We ran PBE+D3(BJ) on InSb3Se3Te3 (R3m) and found that its lattice parameter a is 4.157 angstrom and its unit cell dimension c is 56.95 angstrom.
When Ta incorporated on the Os sublattice in erlichmanite (osmium disulfide) (25% Ta substitution) is calculated with PBE, the lattice parameter a is 5.776 angstrom, the doped-site bond distance d_avg, averaged over the 6 nearest neighbours is 2.449 angstrom and the atomic volume change ΔΩ/Ω0 is 6.243 %.
We ran PBEsol on a sheet of GeCrTe3 and found that its lattice parameter a is 6.777 angstrom, its nearest-neighbor distance averaged over all atoms is 2.582 angstrom, its vertical height h between the lowest and highest atoms is 3.399 angstrom and its average distance from Ge to its 4 nearest neighbors is 2.546 angstrom.
When Zn substituting for Al (site 2 of 2) in InGaAlAs3 (P3m1) (25% Zn) is calculated with PBEsol, the lattice parameter a is 4.089 angstrom, the unit cell dimension c is 20.33 angstrom, the doped-site bond distance d_avg, averaged over the 4 nearest neighbours is 2.467 angstrom and the atomic volume change ΔΩ/Ω0 is -0.449 %.
When hexagonal dihafnium sulfide (P6₃/mmc, No. 194) is calculated with PBEsol, the lattice parameter a is 3.347 angstrom, the unit cell dimension c is 11.68 angstrom, the mass density is 11.39 g/cm^3, the nearest-neighbor distance averaged over all atoms is 2.599 angstrom and the shortest interatomic distance d_min is 2.599 angstrom. Measurements on Hf2S (P63/mmc) find a = 3.377, c = 11.851 Å (powder, X-ray diffraction) and a density of 11 g/cm³ (x-ray).
We ran r²SCAN on CaCl2-type calcium bromide (Pnnm, No. 58) and found that its lattice parameter a is 6.587 angstrom, its unit cell dimension b is 6.936 angstrom, its unit cell dimension c is 4.343 angstrom, its mass density is 3.345 g/cm^3, its nearest-neighbor distance averaged over all atoms is 2.900 angstrom and its average distance from Br to its 3 nearest neighbors is 2.906 angstrom. In experiments on it, a = 6.584, b = 6.871, c = 4.342 Å (diffraction, on the paper's own axes) and the density is 3.353 g/cm³ (given as specific gravity).
When a (11-20) film of GeTe (about 13 Å thick) is calculated with PBE, the lattice parameter a is 4.377 angstrom, the unit cell dimension b is 7.321 angstrom, the nearest-neighbor distance averaged over all atoms is 2.809 angstrom and the vertical height h between the lowest and highest atoms is 10.81 angstrom.
When a substitutional Zn dopant in face-centered cubic ruthenium (1 out of 27) is calculated with PBE, the lattice parameter a is 3.810 angstrom, the doped-site bond distance d_avg, averaged over the 12 nearest neighbours is 2.741 angstrom and the atomic volume change ΔΩ/Ω0 is 0.181 %.